FeO₆Ti₂Zn (space group R3)
functional: r²SCAN
E_form: -2.63 eV atom⁻¹

In2SnSe (space group Pmn21)
functional: PBEsol
E_form: -0.15 eV atom⁻¹

Ge₃Ir₂RhSc₃ (space group Amm2)
functional: r²SCAN
E_form: -1.06 eV atom⁻¹

BaCd₂Se₄Tl₂ (space group C2/m)
functional: r²SCAN
E_form: -0.96 eV atom⁻¹

Ba3OS2 (space group P-3m1), P3m1 order with 17% unlike pairs
functional: r2SCAN+D3(BJ)-ATM
E_form: -2.54 eV atom⁻¹

Ba₃MgS₉Ta₂ (space group P-3m1)
functional: HSE06
E_form: -1.64 eV atom⁻¹

Cs₂F₆P (space group Fm-3m)
functional: r2SCAN+rVV10
remark: doubtful: it includes the strain energy of another functional's geometry
E_form: -2.70 eV atom⁻¹

Co₄NbTa (space group F-43m)
functional: MACE-MPA-0 (machine-learned potential)
E_form: -0.19 eV atom⁻¹

NbPt (space group Pmma)
functional: RPA@r2SCAN
E_form: -0.69 eV atom⁻¹

HfInS₂ (space group R-3m)
functional: PBEsol
E_form: -1.18 eV atom⁻¹

Fe₂Pt₇ (space group Fmmm)
functional: r²SCAN
E_form: -0.26 eV atom⁻¹

As₂K₂Pb (space group Ibam)
functional: r²SCAN
E_form: -0.40 eV atom⁻¹

HgSeSnTe (space group Amm2)
functional: RPA@r2SCAN
E_form: -0.12 eV atom⁻¹

BeCu₂GeS₄ (space group I-4)
functional: LDA
remark: doubtful: it includes the strain energy of another functional's geometry
E_form: -0.62 eV atom⁻¹

TiVCr2N4 (space group P2/m)
functional: r²SCAN
E_form: -1.18 eV atom⁻¹

Al₄As₅In₂P (space group P3m1)
functional: SOGGA
E_form: -0.27 eV atom⁻¹

Ga₂Li₂S₆Si (space group Cc)
functional: MACE-MPA-0+D3(BJ) (machine-learned potential)
E_form: -1.02 eV atom⁻¹

RuNi3Ge2Si2 (space group Amm2)
functional: r²SCAN
E_form: -0.27 eV atom⁻¹

S₇SeSn₂Zr₂ (space group Cm)
functional: AM05
remark: doubtful: it includes the strain energy of another functional's geometry
E_form: -0.90 eV atom⁻¹

Au₃Ni₅Sn₄Zr₄ (space group P-43m)
functional: r²SCAN
E_form: -0.38 eV atom⁻¹

Ag₄GeSe₂SiTe₄ (space group Cm)
functional: r2SCAN-L
remark: doubtful: it includes the strain energy of another functional's geometry
E_form: -0.12 eV atom⁻¹

Sc6TeO12 (space group R-3)
functional: LDA
remark: doubtful: it includes the strain energy of another functional's geometry
E_form: -3.46 eV atom⁻¹

calcium pyroniobate (Ca₂Nb₂O₇) (space group C2/m)
functional: MACE-MPA-0 (machine-learned potential)
E_form: -3.03 eV atom⁻¹
lab value: Ca2Nb2O7 (P21): formation enthalpy = -3346 kJ/mol (298.15 K)

Ta5Bi (space group Cmmm)
functional: HSE06
remark: doubtful: it includes the strain energy of another functional's geometry
E_form: 0.07 eV atom⁻¹

Mg₄S₂SeTe (space group I-42m)
functional: PBEsol
E_form: -1.19 eV atom⁻¹

In₇NSb₆ (space group R3m)
functional: optB88-vdW
remark: doubtful: it includes the strain energy of another functional's geometry
E_form: 0.05 eV atom⁻¹

I₅RbZn₂ (space group C2)
functional: r²SCAN
E_form: -1.11 eV atom⁻¹

MnRu₃W₂ (space group P4/mmm)
functional: WC
remark: not the ground state
E_form: 0.08 eV atom⁻¹

Ti5Fe (space group Cmmm)
functional: r²SCAN
E_form: -0.04 eV atom⁻¹

Mo₂NiRuSi₂ (space group Ima2)
functional: MACE-MPA-0 (machine-learned potential)
E_form: -0.09 eV atom⁻¹

Al₂C₂Hf₃Ta (space group P-3m1), P-3m1 order with 0% unlike pairs
functional: PET-OMAD-S (machine-learned potential)
E_form: -0.68 eV atom⁻¹

Cl₂CoO₂Sr₂ (space group I4/mmm)
functional: optB88-vdW
remark: doubtful: it includes the strain energy of another functional's geometry
E_form: -2.52 eV atom⁻¹